At the PBE+D3(BJ) level, an atomically thin sheet of ordered GaTe₀.₅Se₀.₅ (R3m) (1 layer) shows a nearest-neighbor distance averaged over all atoms of 2.518 Å, a thickness d from the bottommost to the topmost atom of 4.920 Å and a unit-cell parameter a of 3.931 Å.
At the PET-OMat-S+D3(BJ) (machine-learned potential) level, Sr3InN3 (P63/m) shows a formation energy per atom of -0.6 eV atom⁻¹.
At the GGA-PBEsol level, neutral antisite Sb on the P sublattice (next to 5 In) in In₂AlP₂Sb (I4mm) (30-atom cell, from the pure elements) (remark: doubtful: it includes the strain energy of another functional's geometry) shows a formation energy E_f of -0.2 eV.
According to GGA-PBEsol, MoCrB₈ (P1̄) has a mean atomic volume of 8 Å³ per atom.
According to AM05, a neutral Zn vacancy in ZnSiO₃ (zinc metasilicate) (C2/m) (30-atom cell) has a calculated max. energy gap near E_F of 3.070 eV and a calculated highest occupied to lowest unoccupied eigenvalue gap of 0.000 eV.
According to PET-OMAD-S (machine-learned potential), Cl replacing S in HfSTe (P3m1) (1 in 9) (remark: doubtful: it includes the strain energy of another functional's geometry) has an energy of substitution of 0.1 eV.
At the GGA-PBEsol level, Hf replacing Zr in tetragonal zirconium trialuminide (25% Hf) shows a density of states N(E) averaged over approximately E_F ± 0.4 eV of 0.290 states/eV per atom.
According to GGA-PBEsol, LuZrPt₄ (C2/m) has a density of states N(E) averaged over approximately E_F ± 0.4 eV of 0.695 states/eV per atom.
At the GGA-PBE level, the (010) surface of Ba2LaNbO6 (C2/m) (12.3 Å film) shows a specific surface energy of 0.9 J/m^2.
According to GGA-PBEsol, ordered ZnS₀.₅Se₀.₅ (P3m1) has a calculated lowest direct band-gap energy E_dir of 1.477 eV.
According to GGA-PBEsol, the (11-20) surface of HfZr2NbN4 (P-6m2) (6.2 Å film) has a specific surface energy of 2.7 J/m^2.
According to GGA-PBE, Ga4AsP3 (P-43m) has a ΔE_mix vs. F4̄3m GaP and F4̄3m GaAs of 6.238 meV/atom.
At the GFN1-xTB (tight binding) level, Ga3AlAsP2Sb (Pmm2) shows a mean atomic volume of 24 Å³ per atom.
At the MACE-MPA-0 (machine-learned potential) level, MgCdSn₂Si₄O₁₂ (C2) shows a mean atomic volume of 13 Å³ per atom.
At the LAK level, thiospinel nickel cobalt sulfide shows a density of states N(E) averaged over approximately E_F ± 0.4 eV of 0.550 states/eV per atom.
At the GGA-PBE level, ordered Mg₀.₅Cd₀.₅O (P4/mmm) shows a calculated VBM–CBM gap of 0.3 eV.
According to GGA-PBEsol, Cu replacing Mg (site 2 of 2) in ordered Mg₀.₈Zn₀.₂O (C2/m) (1 in 20) has a cell spin magnetic moment of 1 μB and a max. atomic spin moment m_s of 0.589 μB.
At the PET-MAD-S 1.6 (machine-learned potential) level, a neutral Ge-on-Sb antisite in Ge2SbGaTe5 (P3m1) (36-atom cell, from the pure elements) (remark: doubtful: it includes the strain energy of another functional's geometry) shows a formation energy E_f of 0.1 eV.
At the GGA-PBE level, a neutral P interstitial in InAlAsP (P3m1) (36-atom cell) (remark: doubtful) shows a cell spin magnetic moment of 0.499 μB and a max. atomic spin moment m_s of 0.095 μB.
At the r²SCAN level, the (100) face of LaCu₂Sn₂ (P4/nmm) (4.5 Å film) (remark: doubtful: it includes the strain energy of another functional's geometry) shows a specific surface energy of 1.0 J/m^2.
According to SCAN, Cl replacing S in sulvanite-type copper tantalum sulfide (1 in 16) has a cell spin magnetic moment of 1 μB and a max. atomic spin moment m_s of 0.445 μB.
At the PBE0@PBE level, the (101̄1) face of ilmenite-type magnesium metagermanate (8.2 Å film) shows an ionization potential of 7.6 eV.
According to r²SCAN+D3(BJ), CsKAgBiI₄Br₂ (I4̄m2) (remark: doubtful: it includes the strain energy of another functional's geometry) has a formation energy per atom of -1.2 eV atom⁻¹.
At the PBE0@PBE level, an atomically thin sheet of tetragonal lead monoxide (3 layers) shows a calculated VBM–CBM gap of 3.2 eV. Experimentally, bulk PbO (tetragonal alpha-PbO (litharge), P4/nmm) has a band gap of 1.8 eV (single crystal, reflectivity).
At the GGA-PBEsol level, Ge replacing Al (site 2 of 4) in InGaAl₂N₄ (Cm) (1 in 8) shows an energy of substitution of 3.7 eV.
At the r²SCAN level, a neutral Hf vacancy in monoclinic HfO2 (P21/c) (24-atom cell) shows a cell spin magnetic moment of 4 μB and a max. atomic spin moment m_s of 0.812 μB.
According to MACE-MPA-0+D3(BJ) (machine-learned potential), GaAl2As3 (Imm2) has a G_H of 35.70 GPa and a Hill-averaged Young's modulus of 93.85 GPa.
At the GGA-PBEsol level, a neutral Sn vacancy (site 2 of 2) in EuSn₃ (P4/mmm) (32-atom cell, Eu-rich) shows a formation energy E_f of 0.4 eV.
According to rVV10, the (110) face of SnS₂ (tin(IV) sulfide) (I4̄2d) (13.0 Å film) has an E_vac − E_CBM of 5.3 eV. Experiment gives SnS2 (P-3m1) an electron affinity of 4.2 eV.
At the EAM (force field) level, Mo₂Co (I4/mcm) shows a G_H of 126.9 GPa, a Hill-averaged Young's modulus of 326.1 GPa, a C11 of 415.5 GPa, a C12 of 192.5 GPa, a C13 of 169.6 GPa and a C33 of 380.1 GPa.
According to GGA-PBE, the (112̄0) face of ferroelectric lithium tantalate (R3c) (10.3 Å film) has an E_vac − E_CBM of 3.3 eV.
At the r²SCAN level, CsLuS₂ (R3̄m) shows a mean atomic volume of 28 Å³ per atom.